{"compound": "ZrNiBi", "space_group": "Cmcm", "system": "sheet, 1 layer", "method": "HSE06+D3(BJ)", "electronic density of states near the Fermi level (within about 0.2 eV) [states/eV per atom]": 0.412}
{"compound": "(0 0 1) CuSn2 surface", "space_group": "Pnma", "system": "11.7 Å film", "method": "DFT-PBEsol", "remark": "doubtful", "electronic density of states near the Fermi level (within about 0.2 eV) [states/eV per atom]": 0.478}
{"compound": "(0 0 1) Pd8CuSi2 surface", "space_group": "Immm", "system": "5.7 Å film", "method": "DFT-r2SCAN", "nearest-neighbor distance averaged over all atoms [Å]": 2.500, "z_max − z_min of the slab's atomic positions [Å]": 3.810, "shortest nearest-neighbor distance [Å]": 2.393}
{"compound": "antifluorite Mg2Ge", "system": "substitutional Re on the Mg site, 1 in 16", "method": "DFT (LDA)", "remark": "doubtful", "substitution energy E_sub [eV]": 3.31}
{"compound": "RuPdAs", "space_group": "F-43m", "system": "(110) surface, 6.1 Å film", "method": "DFT-PBEsol", "calculated E_gap [eV]": 0.00}
{"compound": "FeCoPt4Ni2", "space_group": "I4/mmm", "system": "(100) surface, 7.6 Å film", "method": "HSE12s", "remark": "doubtful: the cells may be in different spin or electronic states, so their differences needn't come from the stated change", "magnetic moment [Bohr magnetons per atom]": 1.24}
{"compound": "FrTlCl3", "system": "(110)-oriented film, about 8 Å thick", "method": "DFT-HSE06", "ionisation energy [eV]": 6.98}
{"compound": "YRhAu2", "space_group": "P4/mmm", "system": "neutral Rh-on-Au antisite defect, 32-atom cell, from the pure elements", "method": "DFT-r2SCAN", "formation energy [eV]": -0.18}
{"compound": "1T-NbS2", "space_group": "P-3m1", "system": "Li substituting for Nb, 1 in 9", "method": "r2SCAN+D3(BJ)", "substitution energy E_sub [eV]": 1.28}
{"compound": "ZnPSeS2", "space_group": "C2/m", "method": "HSE06+D3", "average volume per atom [Å³/atom]": 21.4}
{"compound": "Y2Se3", "space_group": "Fddd", "system": "(001) surface, 18.1 Å film", "method": "HISS", "calculated E_gap [eV]": 2.69}
{"compound": "(11-20) CsYMnBr6 surface", "space_group": "P312", "system": "3.5 Å film", "method": "DFT-HSE06", "magnetic moment [Bohr magnetons per atom]": 0.56}
{"compound": "(0 0 1) SrRhAs surface", "space_group": "P213", "system": "9.7 Å film", "method": "HISS", "calculated E_gap [eV]": 0.00}
{"compound": "TiVMo2N4", "space_group": "P3m1", "method": "MACE-MPA-0 (machine-learned potential)", "remark": "without LO-TO splitting", "top zone-centre optical mode [cm⁻¹]": 588}
{"compound": "AlBNP", "space_group": "P3m1", "system": "(11-20) surface, 4.7 Å film", "method": "DFT-r2SCAN", "γ_surf [J m-2]": 1.51}
{"compound": "(1 0 1) Nb2Pt surface", "space_group": "I4/mcm", "system": "12.0 Å film", "method": "DFT-r2SCAN", "γ_surf [J m-2]": 2.49}
{"compound": "(1 0 0) BaMg2AuZn surface", "space_group": "I4mm", "system": "6.7 Å film", "method": "DFT-r2SCAN", "nearest-neighbor distance averaged over all atoms [Å]": 2.851, "z_max − z_min of the slab's atomic positions [Å]": 4.440, "shortest nearest-neighbor distance [Å]": 2.612}
{"compound": "(11-20) Zr4GeC2S surface", "space_group": "P-6m2", "system": "5.0 Å film", "method": "DFT-PBEsol", "electronic density of states near the Fermi level (within about 0.2 eV) [states/eV per atom]": 0.555}
{"compound": "Na5AsO4Te", "space_group": "P4/nmm", "method": "MACE-MPA-0+D3(BJ) (machine-learned potential)", "average volume per atom [Å³/atom]": 19.7}
{"compound": "Nb5S2", "space_group": "I4/mmm", "system": "neutral Nb vacancy (4-fold site), 35-atom cell, Nb-rich", "method": "BEEF-vdW", "remark": "doubtful: it includes the strain energy of another functional's geometry", "formation energy [eV]": 1.27}
{"compound": "RuSi4P4", "space_group": "P1", "system": "substitutional Te on the P site (site 4 of 4), 1 in 24", "method": "DFT-HSE06", "calculated largest spacing between adjacent energy levels near the Fermi level [eV]": 1.821, "calculated ε(lowest unoccupied) − ε(highest occupied) [eV]": 0.000, "lab value": "undoped RuSi4P4 (P1): band gap 1.9 eV (powder, diffuse reflectance)"}
{"compound": "Ga2AsBi", "space_group": "I-42d", "system": "(110) surface, 14.9 Å film", "method": "DFT-PBEsol", "ionisation energy [eV]": 4.40}
{"compound": "ZrAuIn", "space_group": "P-62m", "method": "DFT-HSE06", "remark": "doubtful: it includes the strain energy of another functional's geometry", "enthalpy of formation [eV atom⁻¹]": -0.50}
{"compound": "Y5RuAg4", "system": "(101)-oriented film, about 10 Å thick (on the ordered crystal's own axes), with Cu for the outermost Ag", "method": "rev-vdW-DF2", "calculated E_gap [eV]": 0.00}